Calculations on CdSnTe$_2$ in R-3m with r2SCAN+rVV10 yield a theoretical band gap of 0.00 eV. Calculations on W2Ru3Pt3 in P-6m2 with LDA yield a theoretical band gap of 0.00 eV. Calculations on CaCdCu$_4$O$_6$ in Pmm2 with PBEsol+DMFT yield a theoretical band gap of 1.87 eV. With PBEsol, we obtain for AgIn3Ga2S4Se4 in P-4 a theoretical band gap of 0.28 eV. With HSE06, we obtain for Ga5P2As2Sb in R3m a theoretical band gap of 0.52 eV. Calculations on ordered GeS$_{0.5}$Te$_{0.5}$ in Cm ((001) biaxial strain, ε = -1%) with mTASK yield a theoretical band gap of 0.71 eV. With HSE06, we obtain for ZrTi$_2$CuO in I4/mcm a theoretical band gap of 0.00 eV. Calculations on MgCd$_2$BiClI$_2$ in Pm with PBEsol (remark: doubtful: the gap is so narrow that the bands may be crossed or inverted) yield a theoretical band gap of 0.02 eV. Calculations on In2GaAs3 in I-4m2 with PBEsol yield a theoretical band gap of 0.00 eV. With r2SCAN+rVV10, we obtain for cubic CsGeBr$_3$ in Pm-3m a theoretical band gap of 0.55 eV. Calculations on InAl2BP4 in R3m (at 4 GPa) with PBEsol (remark: doubtful: the gap is so narrow that the bands may be crossed or inverted) yield a theoretical band gap of 0.12 eV. Calculations on CdAl2O4 in P-42m with HSE06 yield a theoretical band gap of 4.12 eV. Calculations on TiCoAl$_5$ in P4/mmm with PBEsol yield a theoretical band gap of 0.00 eV. Calculations on SrBi$_2$O$_4$ in R-3m (uniaxial [11-20] strain of +4.5%) with GW (G0W0@HSE06) yield a theoretical band gap of 3.36 eV. With HSE06, we obtain for Na$_2$AsInTe$_4$ in P2/m a theoretical band gap of 0.62 eV. Calculations on CuGaSiO4 in Imma, No. 74 with r2SCAN yield a theoretical band gap of 0.00 eV. With r2SCAN, we obtain for NaGaH$_2$ in Cmcm a theoretical band gap of 1.52 eV. Calculations on ordered NaBr$_{0.5}$Cl$_{0.5}$ in P4/nmm (superlattice, 2/2 stacking) with HSE06 yield a theoretical band gap of 5.69 eV. Calculations on CrRh$_2$Sn in I4/mmm (+2% strain along the [110] axis, no transverse cell relaxation) with TM yield a theoretical band gap of 0.00 eV. Calculations on MgCd$_4$SSe$_4$ in Imm2 with HSE06 yield a theoretical band gap of 1.86 eV. Calculations on Cd$_2$Zn$_2$STe$_2$Se in Pm with TPSSh yield a theoretical band gap of 0.94 eV. Calculations on zincblende GaAs in F-43m (+0.75% [110]/[001] shear strain) with r2SCANh yield a theoretical band gap of 1.52 eV. Experimentally, unstrained GaAs (cubic, F-43m) has a band gap of 1.42 eV (direct). Calculations on B3 MgTe (+2.4% strain along the [001] axis, no transverse cell relaxation) with LDA yield a theoretical band gap of 2.05 eV. In experiments on unstrained MgTe (F-43m), the band gap is 3.6 eV. Calculations on W2IrNi in P4/mmm with TM yield a theoretical band gap of 0.00 eV. Calculations on Be$_2$HgZnS$_4$ in Cm (constrained to the Be$_2$HgZnSe$_4$ lattice) with HSE06 yield a theoretical band gap of 2.36 eV. Calculations on Cd$_4$ZnSSe$_4$ in R3m with HSE06 yield a theoretical band gap of 1.60 eV. Calculations on MgAl$_2$Te$_4$ in P-42m with DD-r2SCANH yield a theoretical band gap of 2.78 eV. With LDA, we obtain for Cs$_2$PbBrI$_3$ in Immm a theoretical band gap of 1.80 eV. Calculations on Sr4As2ClBr in P2/m with HSE06 yield a theoretical band gap of 2.05 eV. Calculations on MoP in P6$_3$/mmc with r2SCAN-L yield a theoretical band gap of 0.00 eV. In the lab, MoP (P-6m2) shows a band gap of 0 eV (a metal, no gap). With HSE06, we obtain for Cu$_3$InC in Pm-3m (constrained to the Ni$_3$InC lattice) a theoretical band gap of 0.00 eV. Calculations on Zr$_4$CN in Cmmm ((010) biaxial strain, ε = +1%) with optB86b-vdW yield a theoretical band gap of 0.00 eV.